Computed values

With HSE, we obtain for the lanthanum hafnium fluoride LaHf2F11 [Ibam, orthorhombic] a computed minimum direct band gap of 9.10 eV.
With r²SCAN, we obtain for intermetallic NiPd [R-3m, rhombohedral] a theoretical density of 10.44 g/cm³, an E_compound − E_competing phases of 49 meV/atom, an atomisation energy per atom of 4.34 eV atom⁻¹ and a D(E_F) of 0.49 per eV per atom.
Calculations on the actinium hafnium nitride AcHf4N6 [Cmcm, orthorhombic] with HSE yield a computed band gap of 0.00 eV.
With an estimate of Ce³⁺'s light (r2SCAN+U ΔSCF and a learned potential's force constants, scaled to measurement), we obtain for the barium cadmium chloride BaCdCl4 [I41/a, tetragonal] an estimated Ce³⁺ 5d→4f emission energy of 3.69 eV.
With r2SCAN+rVV10, we obtain for the (10-12) surface of intermetallic Sr5Bi3 [P63/mcm, hexagonal] a WF of 3.14 eV.
With r²SCAN, we obtain for Zn2BeO3 [Cc] a net magnetization of 0.00 μB per atom.
With r²SCAN, we obtain for B20 PtAl [P213, cubic] a cell volume per atom of 14.5 Å³ per atom.
Calculations on beta-vanadium(IV) oxide sulfate with r2SCAN+U yield a cell volume per atom of 11.8 Å³ per atom. Measurements on it find a volume of 11.72 Å³/atom (diffraction).
Calculations on cubic dizirconium carbide with r²SCAN yield a mean specific surface energy of the Wulff polyhedron of 1.994 J/m2, a percentage of total facet area from the dominant form in the equilibrium morphology of 65 %, a Wulff shape flatness of 1, an equilibrium crystal shape (ECS) elongation of 1, a degree of sphericity of the equilibrium crystal habit of 0.91 and an E_f of a 5 nm nanoparticle of -0.454 eV atom⁻¹.
With r²SCAN, we obtain for LiBa12Au7 [R-3] (no spin) a formation energy from the elements of -0.55 eV atom⁻¹.
Calculations on BABF (BaAl(BO3)F2) [P-62c, hexagonal] with r2SCAN+rVV10 yield a computed minimum direct band gap of 7.40 eV. Measurements on it find an optical gap of 7.52 eV (UV absorption edge).
Calculations on the (110) surface of barium zinc nitride Ba2ZnN2 [I4/mmm, tetragonal] with r2SCAN+rVV10 yield a specific surface energy of 0.55 J/m2.
Calculations on Zr2NTe [P63/mmc, hexagonal] with r²SCAN yield a bulk modulus of 144 GPa.
With r²SCAN, we obtain for La3Si2O7Cl3 [P21, monoclinic] a high-frequency dielectric constant ε_∞ (r2SCAN) of 3.59.
With r²SCAN, we obtain for quaternary Heusler MnCoRhSn a G-modulus of 76 GPa and an elastic modulus (E) of 197 GPa.
With r²SCAN, we obtain for a Ni_i center in intermetallic Ni7Pt3 [Pmm2, orthorhombic] a lattice volume expansion due to a single nickel interstitial of 18.0 Å³ and a difference in total cell magnetic moment (with minus without one interstitial Ni atom) of 0.91 μB.